At the DFT-r2SCAN level, MoRuIrO6 (P3m1) (-1% isotropic strain within the (0001) plane) shows a magnetic moment of 0.21 μ_B/atom.
According to AM05, Ni (nickel) (Pm-3n) has a magnetic moment of 0.62 μ_B/atom. When Ni (Fm-3m) is measured, the saturation moment per atom is 0.62 μB (experimental value quoted from the CRC Handbook).
According to r2SCAN+D3(BJ), VS2 (vanadium(IV) sulfide) (R3m) has a magnetic moment of 0.32 μ_B/atom.
According to B1WC, CdCrF6 (R-3) has a magnetic moment of 0.25 μ_B/atom.
At the DFT-r2SCAN level, Sr2LaFe3O9 (P-3m1) shows a magnetic moment of 0.80 μ_B/atom.
According to DFT-r2SCAN, MnRh2Al3 (P4/mmm) has a magnetic moment of 0.44 μ_B/atom.
According to PBEsol+SOC, NaTlFe2S4 (C2) has a magnetic moment of 0.00 μ_B/atom.
According to DFT-r2SCAN, Mg6LaTi (P4/mmm) (remark: not the ground state) has a magnetic moment of 0.17 μ_B/atom.
At the PBEsol+U level, Gd2In (P63/mmc) shows a magnetic moment of 5.08 μ_B/atom.
According to SCAN, InNbCu4 (F-43m) has a magnetic moment of 0.32 μ_B/atom.
According to DFT-r2SCAN, La4Fe2Zn2BC (I4/mmm) has a magnetic moment of 0.36 μ_B/atom.
According to vdW-DF2, Ir2Ni (P-3m1) has a magnetic moment of 0.00 μ_B/atom.